compound & symmetry & system & method & remark & result & lab value \\
\hline
Lu$_{2}$Pt$_{5}$Si$_{2}$ & P4/mmm & - & PET-OMat-S (machine-learned potential) & - & elastic constant C$_{44}$ 79.49 GPa; ν$_{H}$ 0.342; polycrystalline P-wave velocity 4.007 km/s; transverse sound velocity v$_{t}$ of the polycrystalline aggregate 1.962 km/s; Debye temperature Θ$_{D}$ from the average sound velocity 255.6 K & - \\
YSeCl & Pmmn & - & vdW-DF & doubtful & average electron effective mass 0.73 m0 & - \\
Ti$_{8}$MgPdZn$_{2}$ & I4/mmm & - & DFT (PBEsol) & - & lowest optical-branch frequency at the BZ center (negative for an imaginary mode) 50.03 cm-1 & - \\
MgCd2Zn3S6 & P3m1 & +2% biaxial strain in the (11-20) plane, other dimensions held & DFT (PBEsol) & - & average electron effective mass 0.15 m0 & - \\
MgPd$_{2}$Ag & Fm-3m & - & HSE06 hybrid DFT & - & average volume per atom 16.0 Å³ per atom & - \\
Cu$_{4}$AlInS$_{6}$ & Cm & +2% uniaxial strain along [001] & HISS & - & electronic density of states near the Fermi level (within about 0.4 eV) 0.373 states/eV per atom; elastic strain energy 1.769 meV per atom; uniaxial stress (tension positive) 1.581 GPa & - \\
BaPbNCl & Pmm2 & at 6 GPa & WC & - & calculated energy gap 0.00 eV & - \\
B19 TiAu & Pmma & at 7.5 GPa & OFR2 & - & electronic density of states near the Fermi level (within about 0.2 eV) 0.637 states/eV per atom; average v$_{F}$ 3.795 10⁵ m/s; degree of spin polarisation around E$_{F}$ 39.69 %; max. atomic spin moment m$_{s}$ 0.773 μ_B & TiAu (orthorhombic Pmma) at ambient pressure: ordered moment = 0.15 μB (for Ti, neutron diffraction) \\
hexagonal chromium disilicide & - & - & GW (G0W0 from PBE) & - & calculated minimum direct band gap 0.700 eV & smallest direct gap = 0.67 eV (optical absorption) \\
TaPt$_{3}$Se$_{8}$ & C2/m & at 2 GPa & r²SCAN+D3(BJ) & - & longest Se bond length in the first coordination shell 2.598 Å; volumetric change -5.396 % & - \\
CaZn$_{5}$O$_{6}$ & P3m1 & - & BLYP & - & harmonic mean of the directional hole effective masses 0.885 m0 & - \\
ordered Mg$_{0.25}$Zn$_{0.75}$Se & Cm & Cm order with 42% unlike pairs & HSE06 hybrid DFT & - & lattice constant a 4.071 Å; b-axis lattice constant 7.061 Å; unit-cell parameter c 7.815 Å; mass density 4.644 g/cm3; mean NN distance 2.480 Å & - \\
K$_{2}$VCl$_{3}$F & Immm & spins alternating (001) planes & HSE06 hybrid DFT & - & max. atomic spin moment m$_{s}$ 2.673 μ_B & - \\
Rh2O3(II)-type iron(III) oxide & - & - & DFT (PBEsol) & doubtful & average volume per atom 8.2 Å³ per atom & Fe2O3 (R-3c): volume = 10.06 Å³/atom (diffraction) \\
MgCdSn$_{4}$O$_{6}$ & Pm & - & r2SCAN meta-GGA & - & lattice constant a 5.753 Å; b-axis lattice constant 3.974 Å; unit-cell parameter c 9.408 Å; mass density 5.462 g/cm3; mean NN distance 2.094 Å; β (conventional cell) 90.03 degrees & - \\
FePt$_{3}$Co$_{8}$ & P2/m & - & EAM (force field) & - & lowest optical-branch frequency at the BZ center (negative for an imaginary mode) 56.94 cm-1 & - \\